DFT results

According to r²SCAN, Sc6In2O (space group Fm-3m) has a volume of 20.1 Å³/atom.
At the HSEsol level, tetragonal AlRh₂Ta (space group P4/mmm) shows a volume of 14.0 Å³/atom.
At the WC level, hexagonal strontium oxide (space group P6₃/mmc) (starting prototype: wurtzite) shows a volume of 20.0 Å³/atom. Experimentally, SrO (Fm-3m) has a volume of 17.18 Å³/atom (diffraction).
At the MACE-MPA-0+D3(BJ) (machine-learned potential) level, rhombohedral ZrMgN₂ (space group R3̄m) shows a volume of 11.3 Å³/atom.
According to r²SCAN+rVV10, tetragonal Au₃Nb (space group P4/mmm) has a volume of 17.3 Å³/atom.
At the r²SCAN level, monoclinic La₆N₄TeS (space group C2/m) shows a volume of 21.9 Å³/atom.
At the optB88-vdW level, zircon-type hafnium silicate (under biaxial strain of +3% in the (001) plane) shows a volume of 11.4 Å³/atom. As measured, unstrained HfSiO4 (I41/amd) has a volume of 10.73 Å³/atom (diffraction).
According to GGA-PBEsol, hexagonal PtMg₃Si₃Ge₂ (space group P6̄2m) has a volume of 17.0 Å³/atom.
At the r²SCAN level, Hf4Ta2Nb2SiGe3 (space group C2) shows a volume of 18.1 Å³/atom.
According to r²SCAN, orthorhombic CuMgO₂ (space group Cmme) has a volume of 9.4 Å³/atom.
According to GGA-PBEsol, post-perovskite calcium stannate has a volume of 12.2 Å³/atom. Measurements on CaSnO3 (Pm-3m) find a volume of 10.97 Å³/atom (diffraction).
According to r²SCAN+D3(BJ)-ATM, VPdGeSi (space group Pmn21) has a volume of 14.5 Å³/atom.
At the HSE06 level, trigonal Ti₂Sr₃GeO₉ (space group P3̄m1) shows a volume of 11.5 Å³/atom.
At the LAK level, cubic Ag₂Sb (space group Fm3̄m) shows a volume of 25.6 Å³/atom.
According to HSE06, B3AlN2As2 (space group Cm) has a volume of 10.9 Å³/atom.
According to MACE-MPA-0 (machine-learned potential), orthorhombic Au₄RbKCs₂Se₄ (space group Imm2) (+1% uniaxial deformation along [100]) (remark: doubtful: it relaxed to a cell whose proportions differ from the given one's by over 8%) has a volume of 38.2 Å³/atom.